1. TaNb3N4 (No. 187), (11-20) face, 6.0 Å film: DFT-PBE mean density of states in a window of roughly ±0.2 eV centred on EF 0.640 states/eV per atom
2. BiSbTe3 (No. 12), free-standing 2D crystal, 1 layer: PBE+D3(BJ) calculated Eg (direct) 1.036 eV
3. Janus PtSSe, free-standing 2D crystal, 4 layers: PBE+D3(BJ) energy of cleavage 0.75 J/m2
4. Hf3Fe3Pb2Ge (P-6): SevenNet-0 (machine-learned potential) (remark: doubtful: the cell and its end members may not have kept one structure) ΔH_mix relative to HfFeGe (P-62m) and HfFePb (P-62m) 29.90 meV/atom
5. BeAgGaS3 (P-1), (100) surface, 14.6 Å film: HSE06@PBE calculated E_gap 1.64 eV
6. ScInAlN3 (No. 156), lead dopant on an indium site, under -1.5% of biaxial strain in the (0001) plane, 1 in 4: HSE03 (remark: doubtful: the moment doesn't fit the electron count, so bands are partly filled on this k-mesh) calculated width of the largest electronic gap close to EF 0.550 eV, calculated energy separation between the highest filled and lowest empty states 0.000 eV, net magnetic moment of the simulation cell (spin only) 0.750 μ_B, maximum local spin moment 0.196 μ_B
7. anatase TiO2 (I41/amd), V substituting for Ti, under +0.75% of biaxial strain in the (001) plane, 25% V: AM05 net magnetic moment of the simulation cell (spin only) 0.955 μ_B, maximum local spin moment 0.637 μ_B
8. Ta3NbSe8 (P-6m2), I substituting for Se (site 3 of 4), 4.17% I: DFT (LDA) mean density of states in a window of roughly ±0.4 eV centred on EF 0.529 states/eV per atom
9. SrBiS2F, free-standing 2D crystal: optB86b-vdW electron affinity χ 4.48 eV
10. GaAl7N8 (No. 8), neutral aluminum-site vacancy (site 6 of 7), 32-atom cell: DFT (LDA) mean outward NN displacement Δr around the defect 0.208 Å, maximum atomic displacement in the host lattice 0.234 Å
11. CoCu (No. 10): DFT-PBEsol V/N 10.9 Å^3/atom
12. In4AlAs5 (No. 8): PBE0 calculated width of the largest electronic gap close to EF 1.153 eV, calculated energy separation between the highest filled and lowest empty states 1.153 eV
13. SnO, sheet: PBE+D3 calculated width of the largest electronic gap close to EF 2.980 eV, calculated energy separation between the highest filled and lowest empty states 2.980 eV
14. PbCrO4 (lead(II) chromate) (No. 14), (0 0 1) face, 3.5 Å film: PET-MAD-S 1.6 (machine-learned potential) surface formation energy 0.31 J/m2
15. BiSi2NbO8 (No. 119): SevenNet-0 (machine-learned potential) ΔHf -2.29 eV atom⁻¹
16. YCI (No. 12): PBE+D3(BJ) average spacing between neighboring layers 10.33 Å
17. MgCd2Zn3O6 (No. 6): MACE-MPA-0 (machine-learned potential) (remark: doubtful: the cell and its end members may not have kept one structure) ΔH_mix relative to MgZnO2 (Pm) and CdZnO2 (Pm) 42.80 meV/atom
18. Ni3IrSi4 (No. 6), neutral iridium-on-nickel antisite defect (site 3 of 3), 32-atom cell: DFT-PBEsol mean density of states in a window of roughly ±0.4 eV centred on EF 0.268 states/eV per atom
19. La4HfTi3O14 (No. 166): DFT-PBEsol (remark: doubtful: it includes the strain energy of another functional's geometry) ΔHf -3.41 eV atom⁻¹
20. CrSi2 (chromium disilicide) (No. 139), (1 1 0) face, 13.1 Å film: SevenNet-0 (machine-learned potential) surface formation energy 1.61 J/m2
21. MoGeSi (No. 107): DFT-PBEsol length of lattice vector a 3.244 Å, lattice constant c 8.003 Å, D_calc 7.753 g/cm³, nearest-neighbor distance averaged over all atoms 2.613 Å, mean interatomic distance between molybdenum and its 10 nearest neighbouring atoms 2.651 Å
22. InGa3Te4 (No. 156), lead dopant on a gallium site (site 1 of 3), 1 in 12: rev-vdW-DF2 (remark: doubtful: it includes the strain energy of another functional's geometry) ΔE_sub 1.08 eV
23. Mg3TeSe2 (No. 36): DFT (LDA) direction-averaged hole mass mh (harmonic mean) 0.483 m_e, ΔH_mix relative to MgTe (P63mc) and MgSe (P63mc) 6.340 meV/atom
24. Hf2Pd (No. 139), zirconium dopant on a hafnium site, 10% Zr: DFT (r2SCAN) length of lattice vector a 3.271 Å, lattice constant c 10.80 Å, average distance from the dopant site to its 14 nearest neighbors 3.146 Å, per-atom volume change ΔV/V0 0.475 %
25. TlInS2 (I222): vdW-DF max. Γ phonon freq. (computed cell) 286.1 1/cm
26. w-aluminium nitride, (10-10) face, 16.3 Å film: HSE06@PBE ionisation energy 6.55 eV; vs experiment: AlN (P63mc): ionisation energy 9.5 eV (air-exposed epitaxial film, unchanged after sputter and anneal, synchrotron ARUPS)
27. In2AlGaO6 (No. 146), zinc dopant on an indium site (site 2 of 2), 25% Zn: DFT-PBEsol maximum local spin moment 0.108 μ_B
28. W4Se5S3 (No. 8), neutral sulfur-site vacancy (site 3 of 3), 24-atom cell: PBE+D3(BJ) calculated width of the largest electronic gap close to EF 0.443 eV, calculated energy separation between the highest filled and lowest empty states 0.443 eV
29. HfSn2, (0001) thin film, about 13 Å thick, with Pb for the outermost Sn: DFT-PBEsol mean density of states in a window of roughly ±0.2 eV centred on EF 0.676 states/eV per atom
30. InGaAl2N4 (No. 6): DFT-PBE length of lattice vector a 5.266 Å, b 3.246 Å, lattice constant c 5.684 Å, lattice parameter β (conventional cell) 90.18 deg
31. Sb2SSeTe, neutral tellurium-site vacancy (3-fold site) in a sheet, 20-atom cell: DFT-PBE (remark: doubtful) electron affinity χ 4.68 eV
32. LiNbO3 (lithium metaniobate) (No. 12): DFT (LDA) ΔHf -2.89 eV atom⁻¹; vs experiment: LiNbO3 (rhombohedral, R3c): formation enthalpy -1342 kJ/mol (powder, 298 K, oxide melt solution calorimetry with thermochemical cycle)